Calculated properties

Q: What does MS-PBEl give for Co2PdGeSi2 in P4/mmm (at 12 GPa)?
A: The volume is 11.5 Å³ per atom.

Task: estimate the r²SCAN result for Sc6P4SeS in C2.
Answer: volume 18.9 Å³ per atom

Task: estimate the HSE06 result for hexagonal intermetallic Nb₆FeBi₂ in P6̄2m, No. 189.
Answer: volume 18.6 Å³ per atom

Q: What does PBEsol give for rhombohedral CGeSi₈ in R3m, No. 160 (uniaxial strain ∥ [112̄0]: -3%)?
A: The volume is 18.0 Å³ per atom.

Q: What does HSE06 give for orthorhombic intermetallic BaPdSn₂ in Cmcm, No. 63?
A: The volume is 27.9 Å³ per atom.

Task: estimate the PBEsol result for tetragonal intermetallic CaIn₂Bi in P4/mmm, No. 123.
Answer: volume 27.0 Å³ per atom

Q: What does MACE-MPA-0 (machine-learned potential) give for hexagonal ordered Zr₀.₇₅Ti₀.₂₅Sb in P6̄m2, No. 187 (P6̄m2 ordering, 50% unlike pairs)?
A: The volume is 23.8 Å³ per atom.

Q: What does LDA give for trigonal Li₂SeTa₂Te₃ in P3m1, No. 156?
A: The volume is 20.3 Å³ per atom.

Task: estimate the PBEsol result for rhombohedral intermetallic Co₂AuSn₄ in R3̄m, No. 166 (under 2.5 GPa pressure).
Answer: volume 18.6 Å³ per atom

Q: What does PBEsol give for rhombohedral Cd₃Hg₂SSe₄ in R3m, No. 160 (uniaxial strain ∥ [0001]: +2%)?
A: The volume is 28.0 Å³ per atom.

Task: estimate the SevenNet-0+D3(BJ) (machine-learned potential) result for LaSc3O6 in Imm2 (+1% biaxial strain in the (010) plane).
Answer: volume 12.6 Å³ per atom

Q: What does vdW-DF-C09 give for orthorhombic intermetallic ZrRhGa in Pnma, No. 62?
A: The volume is 16.8 Å³ per atom.

Q: What does PBEsol give for tetragonal Y₂Cu₄As₅ (yttrium copper arsenide) in I4/mmm, No. 139 (uniaxial strain ∥ [110]: +0.8%)?
A: The volume is 17.3 Å³ per atom.

Q: What does r²SCAN give for orthorhombic intermetallic Zn₅Sc₃ in Cmmm, No. 65?
A: The volume is 17.4 Å³ per atom.

Task: estimate the rSCAN result for simple hexagonal Sn.
Answer: volume 27.5 Å³ per atom
As measured, Sn (I41/amd) has a volume of 27.05 Å³/atom (diffraction).

Q: What does HSE06 give for tetragonal La₂Mg₂OSb₂ in I4/mmm, No. 139?
A: The volume is 23.3 Å³ per atom.

Task: estimate the SevenNet-0 (machine-learned potential) result for hexagonal CdAl₂HfO₆ (cadmium aluminum hafnium oxide) in P6̄m2, No. 187.
Answer: volume 12.6 Å³ per atom

Task: estimate the PBEsol result for Li2HgSnS2Te2 in C2.
Answer: volume 27.0 Å³ per atom

Q: What does r²SCAN give for CrNi5C2N2 in Cm?
A: The volume is 8.7 Å³ per atom.

Task: estimate the SevenNet-l3i5 (machine-learned potential) result for CoPdAu2Sn4 in C2/m (-2.4% biaxial strain in the (100) plane).
Answer: volume 20.7 Å³ per atom

Q: What does HSE06 give for monoclinic ordered In₂S₀.₅Te₂.₅ in C2/m, No. 12 (remark: doubtful: this method may have relaxed the cell to another structure than the given one)?
A: The volume is 31.6 Å³ per atom.

Task: estimate the PBEsol result for rhombohedral Ga₇N₆Sb in R3m, No. 160.
Answer: volume 13.4 Å³ per atom

Q: What does r²SCAN give for rhombohedral intermetallic Ru₃CuGa₄ in R3̄m, No. 166?
A: The volume is 13.4 Å³ per atom.

Q: What does CHGNet 0.3.0+D3(BJ) (machine-learned potential) give for triclinic C₈H₂₂N₂O₂₀ in P1̄, No. 2 (under 3 GPa pressure)?
A: The volume is 7.5 Å³ per atom.
Experimentally, C8H22N2O20 (P-1) at ambient pressure has a volume of 8.80 Å³/atom (100 K, diffraction).

Q: What does PBEsol give for monoclinic AsO₁₆P₃Sc₂V₂ in Cm, No. 8 (FM)?
A: The volume is 11.4 Å³ per atom.

Task: estimate the PET-OMat-S (machine-learned potential) result for K2SrMnV2O8 in P-3m1.
Answer: volume 15.0 Å³ per atom

Q: What does PBEsol give for Cd3MgZn2Se5Te in Cm?
A: The volume is 26.8 Å³ per atom.

Task: estimate the PBEsol result for Zn3HgSe2Te2 in Amm2.
Answer: volume 26.7 Å³ per atom

Task: estimate the r²SCAN result for tetragonal BCaPb₂Ru₂ in P4/mmm, No. 123.
Answer: volume 19.7 Å³ per atom

Task: estimate the r2SCAN+D3(BJ) result for orthorhombic C₄H₁₀NO₅Re in Pca2₁, No. 29.
Answer: volume 9.2 Å³ per atom
Measurements on C4H10NO5Re (Pca21) find a volume of 9.40 Å³/atom (100 K, diffraction).

Q: What does PET-OMat-S (machine-learned potential) give for rhombohedral BiLu₂Sb in R3̄m, No. 166?
A: The volume is 29.4 Å³ per atom.

Q: What does PBEsol give for orthorhombic intermetallic TaTiCo₃Al₃ in Pmm2, No. 25?
A: The volume is 13.4 Å³ per atom.